| Formula | Space group | expt. | Theory | Result |
|---|---|---|---|---|
| Ta2Mn3Ru | P63/mmc | - | r2SCAN meta-GGA | abs(C_Q) for Mn 10.5 MHz; maximum manganese nuclear quadrupole resonance (NQR) frequency 2.99 MHz; V_zz at the Ru nucleus -1.44 ×10²¹ V/m²; (V_xx − V_yy)/V_zz at the Ru site 0.17; abs(C_Q) for Ru 16.0 MHz; maximum ruthenium nuclear quadrupole resonance (NQR) frequency 4.76 MHz |
| YCdInS4 | Imma, no. 74 | - | r2SCAN meta-GGA | abs(C_Q) for In 27.9 MHz; maximum indium nuclear quadrupole resonance (NQR) frequency 4.61 MHz |
| orthorhombic perovskite LaGaO3 | - | quadrupole coupling 2 MHz (for Ga, for ⁶⁹Ga, by solid-state NMR, on a powder) | r2SCAN meta-GGA | abs(C_Q) for Ga 1.90 MHz; maximum gallium nuclear quadrupole resonance (NQR) frequency 0.957 MHz |
| Ni2PdSb | Pmmn, no. 59 | - | r2SCAN meta-GGA | abs(C_Q) for Pd 24.1 MHz; maximum palladium nuclear quadrupole resonance (NQR) frequency 7.03 MHz; V_zz at the Sb nucleus -2.08 ×10²¹ V/m²; (V_xx − V_yy)/V_zz at the Sb site 0.73; abs(C_Q) for Sb 27.3 MHz; maximum antimony nuclear quadrupole resonance (NQR) frequency 7.54 MHz |
| CsCaGaS3 | Cmcm, no. 63 | - | r²SCAN+rVV10 | abs(C_Q) for Ca 1.56 MHz; maximum calcium nuclear quadrupole resonance (NQR) frequency 0.331 MHz; V_zz at the Ga nucleus -10.1 ×10²¹ V/m²; (V_xx − V_yy)/V_zz at the Ga site 0.25; abs(C_Q) for Ga 41.8 MHz; maximum gallium nuclear quadrupole resonance (NQR) frequency 21.1 MHz |
| rutile MoO2 | - | - | r²SCAN+U | abs(C_Q) for O 0.624 MHz; maximum oxygen nuclear quadrupole resonance (NQR) frequency 0.180 MHz |
| NiCuAuZn | Pmmm, no. 47 | - | r2SCAN meta-GGA | abs(C_Q) for Cu 13.4 MHz; maximum copper nuclear quadrupole resonance (NQR) frequency 6.72 MHz; V_zz at the Zn nucleus -1.17 ×10²¹ V/m²; (V_xx − V_yy)/V_zz at the Zn site 0.69; abs(C_Q) for Zn 3.44 MHz; maximum zinc nuclear quadrupole resonance (NQR) frequency 0.957 MHz |
| ScMg2Cu | I4/mmm, no. 139 | - | r2SCAN meta-GGA | abs(C_Q) for Cu 1.97 MHz; maximum copper nuclear quadrupole resonance (NQR) frequency 0.986 MHz |
| C12H12F8I2N2 | P21/c, no. 14 | - | r²SCAN+rVV10 | abs(C_Q) for I 2117 MHz; maximum iodine nuclear quadrupole resonance (NQR) frequency 635 MHz |
| Cs2PaIBr5 | I4mm | - | r²SCAN+rVV10 | abs(C_Q) for I 118 MHz; maximum iodine nuclear quadrupole resonance (NQR) frequency 35.4 MHz |
| Sr2Pd3AlSn4 | P-4m2 | - | r2SCAN meta-GGA | abs(C_Q) for Al 4.38 MHz; maximum aluminum nuclear quadrupole resonance (NQR) frequency 1.31 MHz |
| LiCaP3O9 | P-1, no. 2 | - | r2SCAN meta-GGA | abs(C_Q) for Ca 3.20 MHz; maximum calcium nuclear quadrupole resonance (NQR) frequency 0.676 MHz |
| SO2 | Aea2 | - | r²SCAN+rVV10 | abs(C_Q) for O 6.81 MHz; maximum oxygen nuclear quadrupole resonance (NQR) frequency 2.04 MHz |
| LaAsS | Pnma, no. 62 | - | r2SCAN meta-GGA | abs(C_Q) for As 242 MHz; maximum arsenic nuclear quadrupole resonance (NQR) frequency 123 MHz; V_zz at the S nucleus -1.74 ×10²¹ V/m²; (V_xx − V_yy)/V_zz at the S site 0.41; abs(C_Q) for S 2.91 MHz; maximum sulfur nuclear quadrupole resonance (NQR) frequency 1.50 MHz |
| SrAl2H2 | P-3m1, no. 164 | - | r2SCAN meta-GGA | abs(C_Q) for Al 6.61 MHz; maximum aluminum nuclear quadrupole resonance (NQR) frequency 1.98 MHz; V_zz at the H nucleus 0.61 ×10²¹ V/m²; (V_xx − V_yy)/V_zz at the H site 0.00; abs(C_Q) for H 0.042 MHz; maximum hydrogen nuclear quadrupole resonance (NQR) frequency 0.032 MHz |
| LaIr2Al3 | P6/mmm, no. 191 | - | r2SCAN meta-GGA | abs(C_Q) for Al 13.2 MHz; maximum aluminum nuclear quadrupole resonance (NQR) frequency 3.53 MHz |
| Na2MgMn2O6 | C2/m, no. 12 | - | r²SCAN+U | abs(C_Q) for Mg 5.37 MHz; maximum magnesium nuclear quadrupole resonance (NQR) frequency 1.51 MHz; V_zz at the Mn nucleus 1.34 ×10²¹ V/m²; (V_xx − V_yy)/V_zz at the Mn site 0.51; abs(C_Q) for Mn 10.7 MHz; maximum manganese nuclear quadrupole resonance (NQR) frequency 3.07 MHz |
| Ba2MgIn3Ge4 | P-4m2 | - | r2SCAN meta-GGA | abs(C_Q) for Mg 0.505 MHz; maximum magnesium nuclear quadrupole resonance (NQR) frequency 0.151 MHz |
| Sr2Ag3Sn4Ge | P-4m2, no. 115 | - | r2SCAN meta-GGA | abs(C_Q) for Ge 37.6 MHz; maximum germanium nuclear quadrupole resonance (NQR) frequency 6.27 MHz |
| CrCo2Zn | P4/mmm | - | r2SCAN meta-GGA | abs(C_Q) for Co 24.9 MHz; maximum cobalt nuclear quadrupole resonance (NQR) frequency 4.90 MHz; V_zz at the Zn nucleus -0.96 ×10²¹ V/m²; (V_xx − V_yy)/V_zz at the Zn site 0.14; abs(C_Q) for Zn 2.83 MHz; maximum zinc nuclear quadrupole resonance (NQR) frequency 0.845 MHz |
| InHf3N2 | P63/mmc, no. 194 | - | r2SCAN meta-GGA | abs(C_Q) for N 0.160 MHz; maximum nitrogen nuclear quadrupole resonance (NQR) frequency 0.120 MHz |
| Cr6AlSn | R-3, no. 148 | - | r2SCAN meta-GGA | abs(C_Q) for Al 5.58 MHz; maximum aluminum nuclear quadrupole resonance (NQR) frequency 1.67 MHz; V_zz at the Sn nucleus 6.59 ×10²¹ V/m²; (V_xx − V_yy)/V_zz at the Sn site 0.00 |
| Cs2NaFeH6 | P-3m1, no. 164 | - | r2SCAN meta-GGA | abs(C_Q) for Na 8.89 MHz; maximum sodium nuclear quadrupole resonance (NQR) frequency 4.44 MHz; V_zz at the Fe nucleus -12.2 ×10²¹ V/m²; (V_xx − V_yy)/V_zz at the Fe site 0.32; V_zz at the H nucleus 0.82 ×10²¹ V/m²; (V_xx − V_yy)/V_zz at the H site 0.21 |
| MnPa2MoO8 | I-4m2, no. 119 | - | r²SCAN+U | abs(C_Q) for Mo 0.377 MHz; maximum molybdenum nuclear quadrupole resonance (NQR) frequency 0.113 MHz; V_zz at the O nucleus 3.68 ×10²¹ V/m²; (V_xx − V_yy)/V_zz at the O site 0.22; abs(C_Q) for O 2.28 MHz; maximum oxygen nuclear quadrupole resonance (NQR) frequency 0.677 MHz |
| Pt3GeBi2 | Cmcm, no. 63 | - | r2SCAN meta-GGA | abs(C_Q) for Bi 95.6 MHz; maximum bismuth nuclear quadrupole resonance (NQR) frequency 15.0 MHz |
| MoCoP2 | P63/mmc, no. 194 | - | r2SCAN meta-GGA | abs(C_Q) for Co 2.11 MHz; maximum cobalt nuclear quadrupole resonance (NQR) frequency 0.452 MHz; V_zz at the P nucleus 1.27 ×10²¹ V/m²; (V_xx − V_yy)/V_zz at the P site 0.00 |
| KMnTc2O8 | P-3m1, no. 164 | - | r2SCAN meta-GGA | abs(C_Q) for Mn 2.68 MHz; maximum manganese nuclear quadrupole resonance (NQR) frequency 0.805 MHz; V_zz at the Tc nucleus 3.46 ×10²¹ V/m²; (V_xx − V_yy)/V_zz at the Tc site 0.00; abs(C_Q) for Tc 10.8 MHz; maximum technetium nuclear quadrupole resonance (NQR) frequency 1.80 MHz |
| Cu2CoSnSe4 | I-42m | - | r2SCAN meta-GGA | abs(C_Q) for Co 12.0 MHz; maximum cobalt nuclear quadrupole resonance (NQR) frequency 2.58 MHz; V_zz at the Sn nucleus 1.49 ×10²¹ V/m²; (V_xx − V_yy)/V_zz at the Sn site 0.06; V_zz at the Se nucleus 25.4 ×10²¹ V/m²; (V_xx − V_yy)/V_zz at the Se site 0.18 |
| Ca2NiZn | P21/m | - | r2SCAN meta-GGA | abs(C_Q) for Zn 14.9 MHz; maximum zinc nuclear quadrupole resonance (NQR) frequency 4.02 MHz |
| Mg2ZrCo9 | R-3m, no. 166 | - | r2SCAN meta-GGA | abs(C_Q) for Zr 39.4 MHz; maximum zirconium nuclear quadrupole resonance (NQR) frequency 11.8 MHz |
| Ba2Au3In4Bi | P-4m2, no. 115 | - | r2SCAN meta-GGA | abs(C_Q) for Bi 437 MHz; maximum bismuth nuclear quadrupole resonance (NQR) frequency 72.8 MHz |
| ordered Rb0.5Li0.5FeCl4 | C2/m, no. 12 | - | r²SCAN+U+rVV10 | abs(C_Q) for Li 0.036 MHz; maximum lithium nuclear quadrupole resonance (NQR) frequency 0.020 MHz; V_zz at the Fe nucleus -1.67 ×10²¹ V/m²; (V_xx − V_yy)/V_zz at the Fe site 0.05 |